DFT results

Crystal, Symmetry, System, Functional, Remark, Result, experimental value
cubic Mn4NbTa, "F-43m, #216", -, SevenNet-0 (machine-learned potential), -, polycrystalline shear modulus in the Voigt-Reuss-Hill approximation 24.75 GPa; modulus of elasticity (Hill average) 71.28 GPa; c11 232.9 GPa; c12 180.3 GPa; c44 23.77 GPa; Poisson's ratio (Voigt–Reuss–Hill average) 0.440, -
monoclinic Ni7PtSi8, "Cm, #8", -, r2SCAN+rVV10, -, average DOS within approximately ±0.4 eV of the Fermi level 0.270 states/eV per atom, -
trigonal GaInP2, "P3m1, #156", +4.5% biaxial strain in the (0001) plane, PET-OMat-S+D3(BJ) (machine-learned potential), without LO-TO splitting, top zone-centre optical mode 348 cm⁻¹, "unstrained GaInP2 (alloy, F-43m): highest zone-centre phonon = 372 cm⁻¹ (infrared transmission)"
PtNiSi2, Pmn21, +2.4% uniaxial strain along [100], DFT (PBEsol), -, V/N 13.5 A^3/atom, -